Calculations on Al₃Pt₂ (P3̄m1) with HSE yield an average DOS within approximately ±0.2 eV of the Fermi level of 0.152 states/eV per atom.
With r²SCAN, we obtain for Ni2RhAl4 (R-3m) (on the lattice of Ir2RhAl4) an average DOS within approximately ±0.2 eV of the Fermi level of 0.242 states/eV per atom.
Calculations on Cu₄Nb (I4/m) with GGA-PBEsol yield an average DOS within approximately ±0.2 eV of the Fermi level of 0.655 states/eV per atom, an elastic stiffness c11 of 235.5 GPa, an elastic stiffness c12 of 161.0 GPa, an elastic stiffness c13 of 142.3 GPa, an elastic stiffness c33 of 243.1 GPa and an elastic stiffness c44 of 49.13 GPa.
Calculations on Al₃PAs₂ (P3̄m1) with LAK yield an average DOS within approximately ±0.2 eV of the Fermi level of 0.305 states/eV per atom.
Calculations on Sr2RhCdN (P4/mmm) with MN15-L yield an average DOS within approximately ±0.2 eV of the Fermi level of 0.411 states/eV per atom.
With GGA-PBEsol, we obtain for V₂Nb₅ (I4/mmm) ((001) in-plane biaxial strain of -2.4%) (remark: doubtful: the average over energy may be far from the value at the Fermi level itself, and can even change the other way) an average DOS within approximately ±0.2 eV of the Fermi level of 1.455 states/eV per atom.
Calculations on NiPd₂Si₄ (R3̄m) with HSEsol yield an average DOS within approximately ±0.2 eV of the Fermi level of 0.267 states/eV per atom.
With optB88-vdW, we obtain for L10 CoPt (P4/mmm) (+0.5% uniaxial strain along [001]) an average DOS within approximately ±0.2 eV of the Fermi level of 1.137 states/eV per atom, a ⟨vF⟩ of 3.691 10⁵ m/s, a spin polarisation near the Fermi level of -64.81 %, a maximum site-projected spin moment of 1.818 μB, an E(ε) − E(0) of 0.136 meV per atom and a uniaxial stress (tension positive) of 1.028 GPa. As measured, CoPt (P4/mmm) has an ordered moment of 1.7 μB (for Co, on a powder).